First-principles data

HSE06 predicts that trirutile CoSb2O6 has a calculated direct band gap of 1.87 eV and a calculated E_g^SOC of 1.87 eV. In the lab, it shows an optical gap of 1.82 eV (powder, UV-visible spectroscopy).
HSE06 predicts that potassium barium lanthanum fluoride (KBaLaF6) in P-6, hexagonal has a calculated direct band gap of 9.09 eV and a calculated E_g^SOC of 9.03 eV.
HSE06 predicts that GdTb(PO4)2 in I-4m2, tetragonal (remark: 4f levels left out) has a calculated direct band gap of 7.82 eV.
HSE06 gives zinc gallium telluride (ZnGa2Te4) in P-42m, tetragonal a calculated direct band gap of 1.41 eV, a calculated E_g^SOC of 1.08 eV and a calculated minimum direct band gap with spin-orbit coupling of 1.13 eV. Experimentally, ZnGa2Te4 (defect chalcopyrite, I-4) has a band gap of 1.35 eV (298 K, structure uncertain). Experimentally, ZnGa2Te4 (phase not stated) has a band gap of 1.35 eV (298 K, structure uncertain).
HSE06 predicts that Yb4Si2O7S3 in I41/amd, tetragonal has a calculated direct band gap of 0.77 eV.
HSE06 predicts that C11H11BrN2O2S in P-1, triclinic has a calculated direct band gap of 3.80 eV and a calculated E_g^SOC of 3.80 eV.
HSE06 gives strontium mercury bromide (SrHg2Br6) in C2/m, monoclinic a calculated direct band gap of 2.51 eV, a calculated E_g^SOC of 2.34 eV and a calculated minimum direct band gap with spin-orbit coupling of 2.45 eV.
HSE06 gives CsTlAsH in P3m1, trigonal a calculated direct band gap of 1.68 eV, a calculated E_g^SOC of 1.19 eV and a calculated minimum direct band gap with spin-orbit coupling of 1.47 eV.